Calculated properties

At the r²SCAN+U+rVV10 level, AgFeO(SeO₃) (space group P1̄) shows a magnetic moment of 0.00 Bohr magnetons per atom.
According to r²SCAN+rVV10, Ni₂MoSe₅ (space group P3̄m1) has a calculated band gap Eg of 0.00 eV.
At the AFQMC on cohesion (with the RPA's size correction) level, Cs2SiP2 (space group Ibam) shows an E_coh (AFQMC) of 3.27 eV per atom and a fraction of the cohesive energy due to electron correlation of 48 %.
At the r2SCAN meta-GGA level, Ba₂MgIrO₆ (space group R3̄m) shows a volume per atom of 13.7 Å3/atom.
According to r2SCAN meta-GGA, Hf₂NbO₆ (space group P2₁/c) (no spin) has a formation enthalpy of -3.42 eV per atom.
At the r²SCAN+rVV10 level, PtIn₂GeS₅ (space group P1̄) shows a density ρ of 5.81 g/cm3, a decomposition energy ΔEd (compound minus competing phases) of 33 meV per atom and an atomization energy per atom of 4.08 eV per atom.
According to r2SCAN meta-GGA, Ba₄CaGe (space group P4/nmm) has a formation enthalpy of -0.35 eV per atom.
According to r²SCAN+U, MnTiO(PO₄) (space group C2/c) has a volume per atom of 11.8 Å3/atom.
According to r²SCAN+rVV10, NiCo3S4 (space group P-3m1) has a density ρ of 5.41 g/cm3, a decomposition energy ΔEd (compound minus competing phases) of 11 meV per atom, an atomization energy per atom of 4.52 eV per atom and a D(EF) of 0.23 per eV per atom.
At the r2SCAN meta-GGA level, NiZn₂Al (space group Pmma) shows a density ρ of 6.93 g/cm3, a decomposition energy ΔEd (compound minus competing phases) of 36 meV per atom, an atomization energy per atom of 3.12 eV per atom and a D(EF) of 0.30 per eV per atom.
At the the RPA on the volume (on r²SCAN's orbitals) level, Fr₅BiH₂ (space group Cmmm) shows a V0 (RPA) of 43.48 Å3/atom.
At the r2SCAN meta-GGA level, MoRu₇ (space group P6̄m2) shows a compression modulus of 329 GPa.
According to r2SCAN meta-GGA, BiCoO₃ (021) (space group Pnma) (no spin) (remark: perhaps lowered by a distortion) has a surface formation energy of 1.19 J m-2.
In the lab, MoO2 (P21/c) shows a volume of 10.96 Å³/atom (diffraction). According to r²SCAN+rVV10, MoO2 (space group P63/mmc) has a volume per atom of 11.2 Å3/atom.
At the r2SCAN meta-GGA level, Fe₆Pd (space group P4/nmm) shows a magnetic moment of 2.42 Bohr magnetons per atom.
Experimentally, NiSi (Pnma) has a work function of 4.82 eV. At the r2SCAN meta-GGA level, MnP-type NiSi (011) (no spin) shows a work function of 4.79 eV.